Simulation summary

Ho2O3 [C2/m] / r2SCAN meta-GGA / modulus of rigidity 73.8 GPa / Young's modulus of elasticity 193 GPa / Poisson's ratio 0.31 / density 9.36 g/cm^3 / bulk modulus 162 GPa / A^U 0.84 [experiment: Ho2O3 (Ia-3): Young's modulus 175 GPa (powder, sonic resonance), Poisson's ratio 0.29 (293 K), density 8.41 g/cm³; Ho2O3 (Mn2O3 type, Ia-3): shear modulus 65.64 GPa (polycrystal, 298 K, resonance), bulk modulus 134.68 GPa (polycrystal, 298 K, adiabatic, resonance)]
LaPt$_2$Si$_2$ [P4/nmm] / r2SCAN meta-GGA / modulus of rigidity 54.6 GPa / Young's modulus of elasticity 146 GPa / Poisson's ratio 0.34 / density 10.6 g/cm^3 / bulk modulus 152 GPa / A^U 1.4
ZrTi$_4$Ir [C2/m] / r2SCAN meta-GGA / modulus of rigidity 65.7 GPa / Young's modulus of elasticity 170 GPa / Poisson's ratio 0.29 / density 7.60 g/cm^3 / bulk modulus 134 GPa / A^U 0.16
Ag$_2$Zn$_2$Sn [P4/mbm] / r2SCAN meta-GGA / modulus of rigidity 16.5 GPa / Young's modulus of elasticity 46.3 GPa / Poisson's ratio 0.40 / density 8.49 g/cm^3 / bulk modulus 79.7 GPa / A^U 3.2
VOF$_3$ [P2$_1$/c] / r2SCAN+rVV10 / modulus of rigidity 14.7 GPa / Young's modulus of elasticity 35.8 GPa / Poisson's ratio 0.21 / density 3.25 g/cm^3 / bulk modulus 19.6 GPa / A^U 1.1 [experiment: VOF3 (phase not stated): density 2.459 g/cm³ (293 K, pycnometry)]
CaMg$_4$Zn$_2$ [P4$_2$/mnm] / r2SCAN meta-GGA / modulus of rigidity 20.5 GPa / Young's modulus of elasticity 53.0 GPa / Poisson's ratio 0.29 / density 2.85 g/cm^3 / bulk modulus 42.0 GPa / A^U 0.60
Ta$_4$WMn$_5$ [P4/mmm] / r2SCAN meta-GGA / modulus of rigidity 133 GPa / Young's modulus of elasticity 341 GPa / Poisson's ratio 0.29 / density 14.1 g/cm^3 / bulk modulus 265 GPa / A^U 0.37
Cu$_3$Sn [Cmcm] / r2SCAN meta-GGA / modulus of rigidity 46.3 GPa / Young's modulus of elasticity 124 GPa / Poisson's ratio 0.33 / density 9.15 g/cm^3 / bulk modulus 124 GPa / A^U 0.29 [experiment: shear modulus 46.7 GPa (by the pulse-echo method), Young's modulus 123.2 GPa (by the pulse-echo method), Poisson's ratio 0.32 (by the pulse-echo method), bulk modulus 113.8 GPa (by the pulse-echo method); Cu3Sn (phase not stated): density 8.9 g/cm³ (298 K)]
Zr$_6$RuZn [I4/mmm] / r2SCAN meta-GGA / modulus of rigidity 47.4 GPa / Young's modulus of elasticity 125 GPa / Poisson's ratio 0.32 / density 7.23 g/cm^3 / bulk modulus 113 GPa / A^U 0.57
CuMg$_{14}$CoO$_{16}$ [Pmmm] / r2SCAN+U / modulus of rigidity 122 GPa / Young's modulus of elasticity 295 GPa / Poisson's ratio 0.21 / density 4.00 g/cm^3 / bulk modulus 169 GPa / A^U 0.23
Ca3Rh8B6 [Fmmm] / r2SCAN meta-GGA / modulus of rigidity 95.6 GPa / Young's modulus of elasticity 244 GPa / Poisson's ratio 0.28 / density 7.36 g/cm^3 / bulk modulus 181 GPa / A^U 0.14
Mn(AsF$_6$)$_2$ [P-1] / r2SCAN+U+rVV10 / modulus of rigidity 14.9 GPa / Young's modulus of elasticity 37.3 GPa / Poisson's ratio 0.25 / density 3.91 g/cm^3 / bulk modulus 24.4 GPa / A^U 0.80
Ba$_5$O$_4$ [I4/m] / r2SCAN+rVV10 / modulus of rigidity 29.8 GPa / Young's modulus of elasticity 75.0 GPa / Poisson's ratio 0.26 / density 5.80 g/cm^3 / bulk modulus 52.0 GPa / A^U 0.02
Sc4Rh2Ag [R-3m] / r2SCAN meta-GGA / modulus of rigidity 32.8 GPa / Young's modulus of elasticity 89.1 GPa / Poisson's ratio 0.36 / density 6.04 g/cm^3 / bulk modulus 105 GPa / A^U 1.0
HfZr2Al2 [P4/mbm] / r2SCAN meta-GGA / modulus of rigidity 77.5 GPa / Young's modulus of elasticity 190 GPa / Poisson's ratio 0.23 / density 6.80 g/cm^3 / bulk modulus 115 GPa / A^U 0.75
Pd$_5$Sn [C2/m] / r2SCAN meta-GGA / modulus of rigidity 45.6 GPa / Young's modulus of elasticity 126 GPa / Poisson's ratio 0.38 / density 11.5 g/cm^3 / bulk modulus 174 GPa / A^U 1.5